Simulation summary

| compound | space group | system | experiment | method | result |
|---|---|---|---|---|---|
| AuInAsCl | R3m | - | - | GGA-PBEsol | energy of formation -0.14 eV per atom |
| GaAl2As3 | P3m1 | on the lattice of GaAl2P3 | - | GW (G0W0@PBE) | calculated band gap 1.76 eV |
| rock-salt strontium monosulfide | - | at 4.5 gigapascals | - | GGA-PBE | mean electron mass 0.40 electron masses |
| LaCrGe3 | P6_3/mmc | -2% (0001) biaxial strain | unstrained LaCrGe3 (hexagonal, P63/mmc): saturation moment per atom 0.25 μB | LDA | net moment 0.24 μB per atom |